Computed values

PET-MAD-S 1.6 (machine-learned potential) run on CdZnSe2 (space group #156), +1% biaxial strain parallel to (0001), zero out-of-plane strain (remark: without LO-TO splitting) finished: ω_max(Γ) = 202 cm⁻¹
PET-OMat-S (machine-learned potential) run on Hf3ZrO8 (space group #115), (100) biaxial strain, ε = -0.75% finished: energy relative to the unstrained structure = 1.100 meV/atom, average in-plane normal stress (+ tensile, − compressive) = -2.104 GPa
GGA-PBEsol run on SnPbS2 (space group #123), under +1.5% shear between [110] and [001] finished: softest optical mode frequency at q = 0 (negative if unstable) = -80.51 cm⁻¹
PW91 run on Pt finished: average volume per atom = 15.7 Å^3/atom [lab value: volume 15.09 Å³/atom (diffraction)]
GGA-PBE run on La2Sc3N5 (space group Immm) (remark: doubtful: it includes the strain energy of another functional's geometry) finished: heat of formation = -1.53 eV per atom
PET-OMat-S (machine-learned potential) run on In3AlN4 (space group #6), (100) biaxial strain, ε = -1.5% finished: average volume per atom = 14.3 Å^3/atom
r²SCAN run on Ag3Cu4Al3 (space group #156), (0001) biaxial strain, ε = +1.5% (remark: doubtful) finished: energy relative to the unstrained structure = 3.610 meV/atom
rVV10 run on CdI2 (space group #137) finished: effective mass of electrons = 0.21 m₀
GGA-PBEsol run on ZrN (space group #194) finished: average volume per atom = 11.8 Å^3/atom [lab value: ZrN (Fm-3m): volume 11.99 Å³/atom (diffraction)]
r²SCAN run on Ba4MgCdSn2 (space group #166) finished: heat of formation = -0.54 eV per atom
r²SCAN run on Cu2CrSiO5 (space group #129) finished: largest atomic spin magnetic moment = 2.820 μB
GGA-PBE run on LiTlSnSb2 (space group P-4m2) finished: density of states within about 0.2 eV of the Fermi energy = 0.303 states/eV per atom
GGA-PBE run on Te2MoO9 (space group P4/mmm) finished: calculated density = 4.875 g cm⁻³, ⟨d_NN⟩ = 1.910 Å, a-axis lattice constant = 3.831 Å, c-axis length = 11.49 Å, mean bond length between the Te site and its 6 nearest neighbours = 1.920 Å
GGA-PBE run on tetragonal SrHfO3 (space group #140) finished: static relative permittivity = 38.9 [lab value: SrHfO3 (Pnma): static permittivity 28 (single crystal)]
GGA-PBE run on Cd6ZnSTe6 (space group #8), (100) biaxial strain, ε = +1% finished: computed minimum vertical band gap = 0.684 eV
HSE run on Ge2Sc2S5 (space group #164) finished: computed band-gap energy = 1.37 eV
LDA run on Ga2AlPAs2 (space group #119) finished: computed band-gap energy = 0.87 eV
GGA-PBEsol run on TlSbGe2N4 (space group I-4), on the lattice of TlYGe2N4 finished: ⟨d_NN⟩ = 2.020 Å, mean bond length between the Sb site and its 4 nearest neighbours = 2.404 Å
GGA-PBEsol run on Ag2CoAl (space group #123), at p = 2 GPa finished: a-axis lattice constant = 3.756 Å, c-axis length = 3.985 Å, calculated density = 8.909 g cm⁻³, ⟨d_NN⟩ = 2.656 Å, shortest Al nearest-neighbour distance = 2.656 Å, maximum distance from Al to its first-shell neighbors = 2.738 Å
GGA-PBEsol run on Ti2Ni2Cu2Al9 (space group #156), under +3.38% shear between [0001] and [11-20] finished: ⟨d_NN⟩ = 2.480 Å, shortest Cu nearest-neighbour distance = 2.409 Å, maximum distance from Cu to its first-shell neighbors = 3.119 Å
GGA-PBEsol run on ZrTaCu2 (space group #99), (001) biaxial strain, ε = +2% finished: lattice strain Δd/d_0 of the (001) planes = -3.309 %
EAM (force field) run on TiMo (space group #65), (001) biaxial strain, ε = -1% (remark: doubtful: it relaxed to a cell whose proportions differ from the given one's by over 8%) finished: average volume per atom = 16.3 Å^3/atom
PET-OMat-S (machine-learned potential) run on HfZr (space group #166) finished: softest optical mode frequency at q = 0 (negative if unstable) = 62.23 cm⁻¹
GGA-PBE run on TaW2N3 (space group #190), (0001) biaxial strain, ε = -1.2% finished: computed band-gap energy = 0.00 eV
GGA-PBE run on BaCaF4 (space group R-3m) finished: heat of formation = -3.85 eV per atom
PBE+U run on TiO2 (space group P3221) finished: softest optical mode frequency at q = 0 (negative if unstable) = -26.91 cm⁻¹
non-SCC DFTB (tight binding) run on β-cristobalite SiO2 (space group #227), (111) biaxial strain, ε = +1% finished: average volume per atom = 16.4 Å^3/atom [lab value: unstrained SiO2 (Fd-3m): volume 15.04 Å³/atom (diffraction)]
GGA-PBEsol run on Pd2Co3 (space group R-3m) finished: heat of formation = 0.10 eV per atom
GGA-PBE run on Ge2Si (space group #44) finished: incompressibility = 69 GPa
GGA-PBEsol run on Nb2Ti2CN3 (space group Cmmm), -2.25% uniaxial strain along [001] finished: a-axis lattice constant = 6.172 Å, unit-cell edge length b = 8.683 Å, c-axis length = 2.989 Å, calculated density = 6.959 g cm⁻³, ⟨d_NN⟩ = 2.130 Å, shortest N nearest-neighbour distance = 2.149 Å
HSE06@PBE run on BaCaW2O8 (space group #82), (001) biaxial strain, ε = -0.5% finished: computed band-gap energy = 6.11 eV
PET-OMat-S (machine-learned potential) run on Pt3PdSi4 (space group Pm) (remark: without LO-TO splitting) finished: ω_max(Γ) = 401 cm⁻¹